DFT results

RhTaGe in #62
functional: r²SCAN
bulk modulus: 236 GPa

CaYAlO4 (calcium yttrium aluminate) in #39
functional: r²SCAN
shear modulus: 104 GPa
Young's modulus: 259 GPa

K2Ti4O9 (potassium tetratitanate) in #12
functional: HSE06
computed band gap: 4.92 eV
observed: band gap 3.54 eV (optical absorption edge)

AgCrS2 (silver chromium disulfide) in #160
functional: r²SCAN
net magnetic moment: 0.00 μB/atom

HgAs2 in #98, start: HSE06
functional: G0W0 from HSE06 with spin-orbit coupling
inversion energy by G0W0 (negative if inverted): 0.19 eV

Cd2OTe in #122
functional: r2SCAN+rVV10
formation energy: -0.78 eV/atom

NaCl-type manganese mononitride
functional: r²SCAN
density: 6.23 g/cm³
energy above competing phases: -97 meV/atom
cohesive energy: 4.60 eV/atom
states at Fermi level: 0.30 per eV per atom

A15 IrTi3 in #223
functional: GGA-PBEsol
shear modulus: 12 GPa
Young's modulus: 36 GPa

Sr2CuSe2O6Cl2 in #14
functional: r²SCAN
formation energy: -1.77 eV/atom

Rh3Y in #194
functional: r²SCAN
formation energy: -0.60 eV/atom

orthorhombic perovskite bismuth indate in #33
functional: r2SCAN+rVV10
volume: 13.9 Å³/atom
observed: volume 13.99 Å³/atom (diffraction)

Hg2Ti5C3 in #166
functional: r²SCAN
density: 8.14 g/cm³
energy above competing phases: -14 meV/atom
cohesive energy: 5.48 eV/atom
states at Fermi level: 0.37 per eV per atom